DFT results

We ran r²SCAN and r²SCAN+rVV10 on K$_2$AuAsS$_4$ in P2$_1$/m and found that its ion-clamped dielectric constant is 4.65, its ε$_0$ − ε$_∞$ is 3.94, its refractive index n is 2.16, its refractive index anisotropy (Δn) is 0.290, its below-gap reflectance is 0.134 and its electronic polarisability is 27.4 Å³ per formula unit.
We ran DFT-r2SCAN on Be$_2$Sn$_2$AsP$_3$ in C2 and found that its ion-clamped dielectric constant is 10.2, its ε$_0$ − ε$_∞$ is 1.92, its refractive index n is 3.20, its refractive index anisotropy (Δn) is 0.114, its below-gap reflectance is 0.274 and its electronic polarisability is 29.5 Å³ per formula unit.
When hexagonal lithium iodate is calculated with DFT-r2SCAN, the ion-clamped dielectric constant is 3.44, the ε$_0$ − ε$_∞$ is 4.14, the refractive index n is 1.85, the refractive index anisotropy (Δn) is 0.130, the below-gap reflectance is 0.090 and the electronic polarisability is 7.15 Å³ per formula unit. Measurements on it find an electronic permittivity of 3.06 (along c, measured optical dielectric tensor), a refractive index of 1.883 (hexagonal, at 633 nm) and a size of the birefringence of 0.1406 (α, single crystal, at 1060 nm).
We ran DFT-r2SCAN on α-LiNbWO$_6$ and found that its ion-clamped dielectric constant is 4.97, its ε$_0$ − ε$_∞$ is 226, its refractive index n is 2.23, its refractive index anisotropy (Δn) is 0.262, its below-gap reflectance is 0.145 and its electronic polarisability is 13.8 Å³ per formula unit.